We ran DFT-r2SCAN on Ti2C (P-3m1) and found that its incompressibility is 144 GPa. When CsTlSiSe3 (P-1) is calculated with r²SCAN+rVV10 shifted to the HSE06 gap, the index of refraction at 589 nm along a principal axis tilted 11° from a is 2.42, the refractive index at 589 nm in a direction 39° from the b axis is 2.45 and the RI at 589 nm (27° from the c axis) is 2.67. We ran DFT-r2SCAN on Y6Sc2Ag (P42/mnm) and found that its Y 4d partial density of states at the Fermi level per eV per Y atom is 1.02, its Sc 3d partial density of states at the Fermi level per eV per Sc atom is 1.11 and its Ag 4d partial density of states at the Fermi level per eV per Ag atom is 0.12. We ran DFT-HSE06 on Rb3PrPm2O6 (C2/m) (remark: 4f levels left out) and found that its calculated band gap Eg is 4.85 eV. We ran r²SCAN+rVV10 on PuSb (P4/mmm) and found that its (ρλ)_max (worst transport axis) is 35.7 ×10⁻¹⁶ Ω m². We ran DFT-HSE06 on CoMnO4 (P-1) and found that its largest absolute integrated magnetization in any Mn atomic sphere is 2.54 Bohr magnetons, its largest absolute integrated magnetization in any Co atomic sphere is 0.83 Bohr magnetons and its largest absolute integrated magnetization in any O atomic sphere is 0.10 Bohr magnetons. When ErCu4Cd (F-43m) is calculated with DFT-r2SCAN, the average volume of erbium atoms by Bader partitioning is 14.8 Å^3, the average volume of copper atoms by Bader partitioning is 14.1 Å^3 and the average volume of cadmium atoms by Bader partitioning is 18.7 Å^3. We ran r²SCAN+U on Sr2NiPoO6 (C2/m) and found that its average volume of strontium atoms by Bader partitioning is 16.2 Å^3, its average volume of nickel atoms by Bader partitioning is 8.6 Å^3, its average volume of polonium atoms by Bader partitioning is 11.4 Å^3 and its average volume of oxygen atoms by Bader partitioning is 13.3 Å^3. We ran DFT-r2SCAN on V2P (P-62m) and found that its incompressibility is 221 GPa. When Mg2Pd3Ga9 (C2/c) is calculated with DFT-r2SCAN, the ΔHf is -0.33 eV per atom. We ran DFT-r2SCAN on Pd6In2Bi (P-62m) and found that its V/N is 17.5 Å3/atom. When spinel CuCr2Se4 is calculated with DFT-r2SCAN, the d ln μ/d ln V of the magnetic moment μ is 0.55 and the bulk modulus is 80.3 GPa. Experimentally, it has a bulk modulus of 82 GPa (powder, 300 K, diamond-cell X-ray diffraction in helium). We ran DFT-r2SCAN on TbCo6Ge6 (P6/mmm) and found that its electric field gradient Vzz at Co is -1.94 ×10²¹ V/m², its quadrupole asymmetry parameter for cobalt is 0.27, its absolute value of the nuclear quadrupole coupling constant of cobalt is 19.7 MHz and its highest Co NQR frequency is 4.19 MHz. When CaCu5 (P6/mmm) is calculated with DFT-r2SCAN, the average volume of calcium atoms by Bader partitioning is 13.2 Å^3 and the average volume of copper atoms by Bader partitioning is 15.1 Å^3. When NH4HPO3F (P-1) is calculated with r²SCAN+SOC, the valence-band spin-splitting energy is 0.00 meV, the spin-splitting coefficient αVB is 0.00 eV Å, the spin-orbit-induced spin splitting in the conduction band is 0.00 meV and the conduction band spin splitting parameter αc is 0.00 eV Å. When Ag2Ga2SeS3 (C2) is calculated with DFT-r2SCAN, the pressure derivative of the band gap is 49.0 meV/GPa, the calculated band gap volume deformation potential is -3.18 eV, the calculated slope of the minimum direct gap vs. ln(V/V0) is -3.18 eV and the bulk modulus is 64.9 GPa.